Calculated properties

VO2 (Fm-3m) was studied in HSEsol, where its net magnetic moment equals 0.33 μB per atom.
VPtSSe3 (P3m1) (+0.8% biaxial strain in the (0001) plane) was studied in PBE+D3(BJ), where its net magnetic moment equals 0.20 μB per atom.
MnNbSi2 (P2_1) was studied in r²SCAN, where its net magnetic moment equals 0.54 μB per atom.
FeBrCl (P4/nmm) was studied in SCAN, where its net magnetic moment equals 1.33 μB per atom.
In the lab, Fe3RhN (Pm-3m) shows a net moment of 1.66 μB/atom (from the saturation magnetisation). Within HSEsol, Fe3RhN (Pm-3m) is found to have a net magnetic moment of 1.97 μB per atom.
ScFe5 (P6/mmm) (at 6 GPa) was studied in r²SCAN, where its net magnetic moment equals 1.91 μB per atom.
FeCoCr4O8 (Imm2) was studied in PBE+U, where its net magnetic moment equals 0.07 μB per atom.
Fe2Si (P6_3/mmc) (at 6 GPa) was studied in PBE, where its net magnetic moment equals 1.10 μB per atom.